Calculated properties

Calculations on cubic Ca$_{2}$ZrTiO$_{6}$ (calcium zirconium titanium oxide) (space group Fm$\bar{3}$m) with r²SCAN yield a formation enthalpy of -3.4 eV atom⁻¹.

With PBE, we obtain for ZrSi4GeN8 (space group I-4) (+1.6% biaxial strain in the (001) plane, other dimensions held) an electron effective mass m* of 0.42 m₀.

Calculations on orthorhombic Mg$_{4}$Zn$_{3}$O$_{7}$ (magnesium zinc oxide) (space group Imm2) ((010) in-plane biaxial strain of +1%) with PBE yield an energy difference ΔE with respect to the unstrained lattice of 1.387 meV atom⁻¹ and a mean in-plane normal stress in the tension-positive convention of 2.382 GPa.

With MACE-MPA-0 (machine-learned potential), we obtain for Na2AuNbO4 (space group P-6m2) a formation enthalpy of -1.6 eV atom⁻¹.

With LDA, we obtain for Fe2CoNi (space group Pmmm) an electronic density of states near the Fermi level (within about 0.2 eV) of 1.377 states/eV per atom, a ⟨v$_{F}$⟩ of 2.387 10⁵ m/s, a near-E$_{F}$ spin polarization of -2.44 % and a maximum local spin moment of 2.256 μ_B.

With rigid-ion Morse (force field), we obtain for CoNiO2 (space group R-3m) a mean atomic volume of 9 Å³ per atom.

Calculations on Cd2Si2P3I3 (space group Cm) with LDA yield an electronic density of states near the Fermi level (within about 0.2 eV) of 0.239 states/eV per atom.

Calculations on trigonal SiSn (space group P3m1) with MACE-MPA-0 (machine-learned potential) yield a mean atomic volume of 27 Å³ per atom.

Calculations on PbTiCSn (space group Pmm2) (at 3 GPa) with PBE+D3(BJ) yield a maximum distance from Sn to its first-shell neighbors of 2.131 angstrom and a relative volume change of -3.978 %.

Calculations on hexagonal Ti$_{3}$Co$_{3}$Ge$_{2}$Si (space group P$\bar{6}$) (ε_[1$\bar{1}$00] = +2.4%, uniaxial) with PBEsol yield a mean atomic volume of 13 Å³ per atom.

With rVV10, we obtain for tetragonal YOCl (space group P4/nmm) (+4.5% biaxial strain in the (110) plane) a theoretical energy band gap of 4.5 eV.

With PET-OMAD-S+D3(BJ) (machine-learned potential), we obtain for monoclinic In$_{3}$Se$_{2}$S (space group Cm) a formation enthalpy of -0.5 eV atom⁻¹.

Calculations on rhombohedral PbSiP$_{2}$ (space group R3m) (at 4 GPa) with PBE+D3(BJ) (remark: doubtful: the k-mesh, or the interpolation on it, may be too coarse) yield a relative volume change of -10.93 %.

With GFN1-xTB (tight binding), we obtain for 4H-Si (space group P6$_{3}$/mmc) (remark: without LO-TO splitting) a highest optical phonon frequency at Γ of 440 cm^-1. In the lab, Si (Fd-3m) shows a highest zone-centre phonon of 521 cm⁻¹ (at room temperature, by Raman spectroscopy).

Calculations on orthorhombic Lu-Cr-In compound Lu$_{5}$Cr$_{6}$In$_{11}$ (space group Amm2) with PBE yield a mean atomic volume of 22 Å³ per atom.

With LDA, we obtain for SnMoTe4 (space group P2/m) (remark: doubtful: it includes the strain energy of another functional's geometry) a formation enthalpy of -0.1 eV atom⁻¹.

Calculations on Tl3Cl2Br (space group P-6m2) with MACE-MPA-0 (machine-learned potential) yield an elastic tensor component C$_{44}$ of 7.22 GPa.

Calculations on monoclinic Pd-Ni compound PdNi$_{7}$ (space group C2/m) with EAM (force field) yield a mean atomic volume of 11 Å³ per atom.

Calculations on zinc-blende CdTe (space group F-43m) (-1% uniaxial strain along [001]) with PBE yield an energy difference ΔE with respect to the unstrained lattice of 0.225 meV atom⁻¹ and an axial stress under uniaxial loading (tensile positive) of -0.192 GPa.

Calculations on monoclinic Hg$_{3}$ZnSe$_{2}$TeS (space group Pm) ((001) in-plane biaxial strain of -2%) with PBEsol (remark: doubtful) yield a maximum distance from Te to its first-shell neighbors of 2.750 angstrom.

With HSE03, we obtain for SrPbTi2O6 (space group I4mm) (-2.25% uniaxial strain along [001], other dimensions held) a theoretical energy band gap of 2.9 eV. In experiments on Pb0.5Sr0.5TiO3 (alloy), the optical gap is 3.55 eV (film).

With PBEsol, we obtain for cubic CsMgF$_{3}$ (cesium magnesium fluoride) (space group Pm$\bar{3}$m) (in the RbMgF$_{3}$ lattice) a theoretical energy band gap of 7.5 eV.

Calculations on FePtSb (space group P-62m) (at 4 GPa) with PBE yield a mean atomic volume of 17 Å³ per atom.

With GFN1-xTB (tight binding), we obtain for tetragonal Al$_{2}$GaAs$_{3}$ (aluminum gallium arsenide) (space group I$\bar{4}$m2) a lowest q = 0 optical phonon frequency ν$_{opt}$ (minus sign if imaginary) of 59.28 cm^-1.